With PBEsol, we obtain for Au replacing Zn in AlZn₂AgS₄ [I-42m, #121] (1 in 8) a calculated largest gap near EF of 1.436 eV and a calculated E_gap (HOMO-LUMO) of 0.000 eV. With DD-r2SCANH, we obtain for a neutral S vacancy (next to 1 Ag, 1 Y and 2 Zr) in YAgZrS4 [Imma] (28-atom cell) a calculated largest gap near EF of 1.727 eV and a calculated E_gap (HOMO-LUMO) of 1.727 eV. With B1WC, we obtain for vanadium replacing Se (site 2 of 2) in gamma-GaSe (1 in 14) (remark: doubtful) a calculated largest gap near EF of 1.006 eV and a calculated E_gap (HOMO-LUMO) of 1.006 eV. Experiment gives undoped GaSe (R3m) a band gap of 2.0 eV. Calculations on AlMgNa₂F₇ weberite with PBE0-1/3 yield a calculated largest gap near EF of 10.87 eV and a calculated E_gap (HOMO-LUMO) of 10.87 eV.